{"compound": "Cu2PbNP", "space_group": "P4/mmm", "system": "at 6 GPa", "method": "WC", "mean atomic volume [Å3/atom]": 14.9}
{"compound": "Bi2ScAlO6", "space_group": "P-6m2", "method": "MACE-MPA-0 (machine-learned potential)", "mean atomic volume [Å3/atom]": 14.0}
{"compound": "SrPbTi2O6", "space_group": "I-42m", "method": "SevenNet-0 (machine-learned potential)", "mean atomic volume [Å3/atom]": 12.4}
{"compound": "PtNi3GeSi3", "space_group": "Pm", "system": "+3% uniaxial strain along [100]", "method": "SevenNet-l3i5 (machine-learned potential)", "mean atomic volume [Å3/atom]": 13.4}
{"compound": "BaSnHf2O6", "space_group": "Amm2", "system": "+0.5% uniaxial strain along [100]", "method": "MACE-MPA-0+D3(BJ) (machine-learned potential)", "mean atomic volume [Å3/atom]": 14.6}
{"compound": "MgCo6Ge6", "space_group": "P6/mmm", "system": "+0.5% biaxial strain in the (10-10) plane", "method": "PBE", "mean atomic volume [Å3/atom]": 13.3, "measured": "unstrained MgCo6Ge6 (P6/mmm): volume 13.27 Å³/atom (diffraction)"}
{"compound": "TiWO5", "space_group": "Pmn2_1", "system": "+2.4% biaxial strain in the (001) plane", "method": "PBE", "mean atomic volume [Å3/atom]": 13.9}
{"compound": "MgCdTe2", "space_group": "P4/mmm", "system": "-1.5% uniaxial strain along [001]", "method": "PBE", "mean atomic volume [Å3/atom]": 27.7}
{"compound": "VSnSe4", "space_group": "P-3m1", "method": "PBE+D3(BJ)", "mean atomic volume [Å3/atom]": 22.3}
{"compound": "AuAlSSe", "space_group": "Pmm2", "method": "PBE+D3(BJ)", "mean atomic volume [Å3/atom]": 20.6}
{"compound": "MgCd", "space_group": "P3m1", "system": "+4.5% biaxial strain in the (0001) plane", "method": "PBE", "mean atomic volume [Å3/atom]": 23.5, "measured": "unstrained MgCd (Pmma): volume 21.31 Å³/atom (diffraction)"}
{"compound": "BaSrZr2O6", "space_group": "P4/mmm", "method": "PET-OMat-S+D3(BJ) (machine-learned potential)", "mean atomic volume [Å3/atom]": 14.6}
{"compound": "indium metal", "space_group": "I4_1/amd", "method": "MACE-MPA-0 (machine-learned potential)", "mean atomic volume [Å3/atom]": 28.2, "measured": "In (I4/mmm): volume 26.14 Å³/atom (diffraction)"}
{"compound": "Pt3NiGe2Si2", "space_group": "Pm", "system": "+3% biaxial strain in the (001) plane", "method": "PBEsol", "mean atomic volume [Å3/atom]": 15.2}
{"compound": "BaSrZrSnO6", "space_group": "F-43m", "system": "-1.2% biaxial strain in the (001) plane", "method": "PBEsol", "mean atomic volume [Å3/atom]": 13.8}
{"compound": "TaNbP2", "space_group": "P-6m2", "system": "at 16 GPa", "method": "PBE", "mean atomic volume [Å3/atom]": 14.9}
{"compound": "SiSb", "space_group": "P6/mmm", "method": "PET-MAD-S 1.6 (machine-learned potential)", "mean atomic volume [Å3/atom]": 22.7}
{"compound": "In2AlN3", "space_group": "P3m1", "method": "PBEsol", "mean atomic volume [Å3/atom]": 13.8}
{"compound": "Nd2Ni3Al5Pb4", "space_group": "Cmcm", "method": "PBE", "mean atomic volume [Å3/atom]": 22.5}
{"compound": "scandium monotelluride", "space_group": "F-43m", "method": "PBEsol", "mean atomic volume [Å3/atom]": 33.5, "measured": "ScTe (P63/mmc): volume 24.71 Å³/atom (293 K, diffraction)"}
{"compound": "CsRbSr2I6", "space_group": "P4/mmm", "system": "at 2 GPa", "method": "SevenNet-l3i5 (machine-learned potential)", "mean atomic volume [Å3/atom]": 48.0}
{"compound": "Zn2SeTe", "space_group": "Pmmm", "method": "r2SCAN", "mean atomic volume [Å3/atom]": 21.3}
{"compound": "Ba2CuS3", "space_group": "P-6", "system": "at 3 GPa", "method": "PBE", "mean atomic volume [Å3/atom]": 32.6}
{"compound": "LaIrGe", "space_group": "I4_1md", "method": "PET-OMat-S (machine-learned potential)", "mean atomic volume [Å3/atom]": 23.1}